formula, space group, case, theory, remark, result, experiment
triclinic Ge8 Ni7 Pt1, "P-1, no. 2", "(10-1) face, non-spin-polarized", DFT-r2SCAN, -, work function Φ 4.63 eV, -
tetragonal Nb3 P1, "I-4, no. 82", -, DFT-r2SCAN, -, modulus of elasticity in shear 78 GPa; E-modulus 207 GPa, -
cubic mercury(II) telluride, "F-43m, no. 216", temperature: 300, DFT-PBEsol, -, "4ph share of the total scattering rate of heat-carrying phonons in a PBEsol phonon BTE calculation at room temperature 65.6 %; thermal-conductivity-weighted median phonon mean free path Λ_50 at room temperature (Boltzmann transport, PBEsol) 102.1 nm", -
orthorhombic Cs2 Li1 Nb1 Se4, "Fddd, no. 70", -, DD-r2SCANH with spin-orbit coupling, -, "bandgap difference (lowest direct − fundamental, DD-r2SCANH) 0.00 eV", -
orthorhombic Cu2 Ge1 Se1 Te2, "Imm2, no. 44", -, DFT-r2SCAN, -, calculated density 5.90 g/cc; formation energy ΔE_cp relative to the most competing phases 29 meV atom⁻¹; atomization energy per atom 3.28 eV per atom; D(E_F) 0.20 per eV per atom, -
BaRhP, P213, -, DFT-r2SCAN, -, current spin polarization P (majority minus minority) 0.00 %; lowest plasma frequency ω_p along any direction 2.29 eV; maximum plasma frequency over all directions 2.29 eV; ρλ product 39.8 10⁻¹⁶ Ω m²; ρλ figure of merit along the optimum axis 39.8 10⁻¹⁶ Ω m²; ρ_0λ along the worst transport axis 39.8 10⁻¹⁶ Ω m², -
rhombohedral Ba1 Bi1 O6 Sb1 Sr1, "R3, no. 146", (0001) face, DFT-r2SCAN, perhaps lowered by a distortion, specific surface energy 0.81 J m⁻², -
D019 Ni3Sn, -, -, DFT-r2SCAN, -, V/N 12.5 Å3/atom, volume = 12.89 Å³/atom (diffraction)